DFT results

Pt3AuGa4 in P4/mmm | PET-OMAD-S (machine-learned potential) (remark: doubtful: it relaxed to a cell whose proportions differ from the given one's by over 8%) | mean atomic volume: 15.2 Å³/atom
Cd4SSe2Te in P-4m2, +1% uniaxial strain along [001] | Stillinger-Weber (force field) | mean atomic volume: 28.5 Å³/atom
Y6CoBiSb in P-6 | PBEsol | mean atomic volume: 26.2 Å³/atom
CdB<sub>2</sub>O<sub>4</sub> (cadmium metaborate) in #87 | HSE06 | mean atomic volume: 10.6 Å³/atom
MnRu<sub>2</sub>PdCo<sub>2</sub> in #99 | r2SCAN+rVV10 (remark: not the ground state; doubtful: it relaxed to a cell whose proportions differ from the given one's by over 8%) | mean atomic volume: 13.4 Å³/atom
SnPt<sub>2</sub>SSe<sub>5</sub> in #156 | rev-vdW-DF2 | mean atomic volume: 22.0 Å³/atom
Cu<sub>4</sub>NiSi<sub>2</sub>S<sub>7</sub> in #5, at p = 6 GPa | r2SCAN | mean atomic volume: 16.3 Å³/atom [lab value: Cu4NiSi2S7 (C2) at ambient pressure: volume = 17.69 Å³/atom (diffraction)]
C<sub>8</sub>H<sub>26</sub>Al<sub>2</sub>N<sub>4</sub> in #2, at p = 4.5 GPa | r2SCAN+D3(BJ) | mean atomic volume: 6.6 Å³/atom
CoGe in P6/mmm | HSEsol | mean atomic volume: 12.9 Å³/atom
KTlO in C2/m | N12 | mean atomic volume: 23.8 Å³/atom [lab value: volume = 23.41 Å³/atom (diffraction)]
Cr<sub>3</sub>NbV<sub>2</sub>N<sub>6</sub> in #156 | PET-OMat-S (machine-learned potential) | mean atomic volume: 9.1 Å³/atom
CrRhAs in #189, parallel spins | SOGGA11 | mean atomic volume: 15.6 Å³/atom [lab value: CrRhAs (P-62m): volume = 14.58 Å³/atom (diffraction)]
Nb<sub>2</sub>CoCu in #139, +1.5% [110] uniaxial strain | r2SCAN | mean atomic volume: 14.5 Å³/atom
Zn<sub>7</sub>HgSe<sub>7</sub>Te in #156 | HSE06 | mean atomic volume: 24.6 Å³/atom
WMo<sub>2</sub>Se<sub>6</sub> in #187 | GFN1-xTB (tight binding) (remark: doubtful: it relaxed to a cell whose proportions differ from the given one's by over 8%) | mean atomic volume: 20.1 Å³/atom
Zr2Ti2Ru3N7 in R3m | PBEsol | mean atomic volume: 10.1 Å³/atom
NiAuSn<sub>6</sub> in #148 | SevenNet-0 (machine-learned potential) | mean atomic volume: 24.8 Å³/atom
3R-silver gallium oxide, -0.8% [0001] uniaxial strain | PBEsol | mean atomic volume: 11.9 Å³/atom [lab value: unstrained AgGaO2 (Pna21): volume = 13.59 Å³/atom (293 K, diffraction)]
Zr<sub>3</sub>TiSe<sub>2</sub>Te<sub>6</sub> in #10 | r2SCAN+rVV10 | mean atomic volume: 29.1 Å³/atom
MgIn<sub>2</sub>HfO<sub>6</sub> in #148 | SevenNet-l3i5 (machine-learned potential) | mean atomic volume: 12.8 Å³/atom
Ga<sub>2</sub>B<sub>2</sub>N<sub>3</sub>As in #160 | PET-OMAD-S (machine-learned potential) | mean atomic volume: 10.6 Å³/atom
C<sub>5</sub>Br<sub>8</sub>F<sub>4</sub>N<sub>2</sub>O in #15 | r2SCAN+rVV10 | mean atomic volume: 19.5 Å³/atom
Zn<sub>2</sub>Al<sub>3</sub>GaTe<sub>8</sub> in #5 | PET-OMAD-S (machine-learned potential) | mean atomic volume: 29.8 Å³/atom
MgAg<sub>2</sub>GeSe<sub>4</sub> in #40 | PBEsol (remark: doubtful: it relaxed to a cell whose proportions differ from the given one's by over 8%) | mean atomic volume: 25.4 Å³/atom
C<sub>10</sub>H<sub>2</sub>CuF<sub>12</sub>O<sub>4</sub> in #2 | rVV10 (remark: doubtful: two programs disagree under rVV10) | mean atomic volume: 11.6 Å³/atom [lab value: volume = 12.02 Å³/atom (100 K, diffraction)]
ZnVO<sub>3</sub> in #148 | r2SCAN | mean atomic volume: 10.1 Å³/atom
1T-palladium diselenide | revTPSS | mean atomic volume: 19.8 Å³/atom [lab value: PdSe2 (Pbca): volume = 21.20 Å³/atom (diffraction)]
Ir2NiCu2Al5 in Cm, -1.5% biaxial strain in the (010) plane | PET-OMAD-S (machine-learned potential) | mean atomic volume: 13.8 Å³/atom
VPd3 in Pm-3m, +3% uniaxial strain along [001] | r2SCAN | mean atomic volume: 14.8 Å³/atom [lab value: unstrained VPd3 (I4/mmm): volume = 14.34 Å³/atom (diffraction)]
TaNbAu<sub>6</sub>Zn<sub>4</sub> in #123 | PET-OMat-S (machine-learned potential) | mean atomic volume: 16.7 Å³/atom
Cd<sub>5</sub>Mg<sub>2</sub>Te<sub>7</sub> in #160, -1.6% [0001] uniaxial strain | PBEsol | mean atomic volume: 33.8 Å³/atom
RhCo6 in C2/m, +0.5% biaxial strain in the (001) plane | PET-OMat-S (machine-learned potential) | mean atomic volume: 11.5 Å³/atom